Calculated properties

## orthorhombic CaO$_3$Zn$_2$ (#71), at a pressure of 15 GPa
HSE06+BSE results
BSE refractive index at 589 nm: 2.061

## tetragonal Mo$_3$TaV$_2$ (#139)
GGA-PBEsol results
E$_{form}$: -0.11 eV per atom

## InAs (P63/mmc)
SevenNet-l3i5 (machine-learned potential) results
volume per atom: 24.3 Å³/atom
lab value: InAs (F-43m): volume = 27.79 Å³/atom (diffraction)

## Mg3Y4Co2 (P2/m)
GGA-PBEsol results
remark: without LO-TO splitting
highest-frequency Γ mode without LO–TO splitting: 254 1/cm

## cubic FeMgMnV (#215)
GGA-PBEsol results
remark: doubtful
incompressibility: 125 GPa

## cubic Ca$_8$Rh (#225)
HISS results
Voigt–Reuss–Hill shear modulus: 8.82 GPa
aggregate Young's modulus Y (VRH): 22.75 GPa
elastic stiffness c11: 24.26 GPa
elastic stiffness c12: 14.96 GPa
elastic stiffness c44: 13.51 GPa
Voigt-Reuss-Hill Poisson ratio ν$_{VRH}$: 0.290

## PtReSe$_2$Te$_2$, 2D sheet
optB86b-vdW results
remark: doubtful
work function φ: 4.40 eV

## orthorhombic CS$_2$ (#64)
DD-r2SCANH results
computed lowest direct band-gap energy E$_{dir}$: 5.780 eV
median optical transition energy: 7.109 eV

## orthorhombic Ag$_2$CoCu$_6$Ni$_6$ (#42), at a pressure of 6 GPa
GGA-PBEsol results
volume per atom: 11.3 Å³/atom

## monoclinic Cd$_5$HgO$_6$ (#12), (001) in-plane biaxial strain of +0.8%
GGA-PBEsol results
DOS within ~0.4 eV of E$_F$: 0.294 states/eV per atom
E$_{strained}$ − E$_{unstrained}$: 0.904 meV/atom
mean in-plane stress (negative in compression): 1.412 GPa

## triclinic O$_5$Ta$_2$ (#2)
M06 results
computed energy band gap: 5.65 eV
lab value: O5Ta2 (phase not stated): band gap = 3.9 eV

## trigonal AlAsInP (#156), -3% uniaxial strain parallel to [1-100]
r²SCAN results
hole effective mass (harmonic mean over directions): 0.235 m₀
E$_{strained}$ − E$_{unstrained}$: 7.010 meV/atom
uniaxial stress (tension positive): -3.045 GPa

## LuMn2Si2 (I4/mmm)
GGA-PBEsol results
volume per atom: 14.6 Å³/atom

## cubic PPtRu (#216)
GGA-PBEsol results
incompressibility: 259 GPa

## Sc2In2BN5 (R3m)
mBJ results
hole effective mass (harmonic mean over directions): 0.824 m₀

## Sc4TeS2 (Cmcm), +1.5% biaxial strain in the (010) plane
SevenNet-0 (machine-learned potential) results
volume per atom: 20.5 Å³/atom

## orthorhombic OSn (#64), at a pressure of 4 GPa
HSE06+D3 results
volume per atom: 15.9 Å³/atom
lab value: OSn (P4/nmm) at ambient pressure: volume = 18.13 Å³/atom (296 K, diffraction)

## trigonal O$_2$Pu$_2$S (#164), +2.4% uniaxial strain parallel to [0001]
MACE-MPA-0 (machine-learned potential) results
E$_{strained}$ − E$_{unstrained}$: 4.620 meV/atom
uniaxial stress (tension positive): 3.606 GPa

## HfZrTi2Te8 (P2/m)
r2SCAN+D3(BJ) results
unit-cell parameter a: 6.725 Å
unit cell dimension b: 3.884 Å
c-axis lattice parameter: 26.40 Å
density: 6.676 g/cc
mean nearest-neighbour distance: 2.802 Å
β (conventional cell): 90.06 °

## tetragonal Cr$_4$TaW$_4$ (#139), (001) in-plane biaxial strain of -1%
GGA-PBEsol results
DOS within ~0.2 eV of E$_F$: 0.546 states/eV per atom
E$_{strained}$ − E$_{unstrained}$: 4.449 meV/atom
mean in-plane stress (negative in compression): -5.244 GPa

## rhombohedral In$_4$Pd$_3$ (#166)
optB88-vdW results
remark: doubtful: it includes the strain energy of another functional's geometry
E$_{form}$: -0.31 eV per atom

## trigonal Au$_3$Ca$_2$In$_2$Pd (#156)
r2SCAN+SOC results
DOS within ~0.2 eV of E$_F$: 0.457 states/eV per atom

## tetragonal C$_4$Ir$_5$RuTa$_2$ (#139)
r²SCAN results
density: 17.35 g/cc
mean nearest-neighbour distance: 2.383 Å
unit-cell parameter a: 3.842 Å
c-axis lattice parameter: 19.09 Å
mean bond length between the C site and its 13 nearest neighbours: 2.490 Å

## tetragonal Al$_3$Ni$_4$W (#139), -2% uniaxial strain parallel to [001]
r2SCAN+rVV10 results
computed energy band gap: 0.00 eV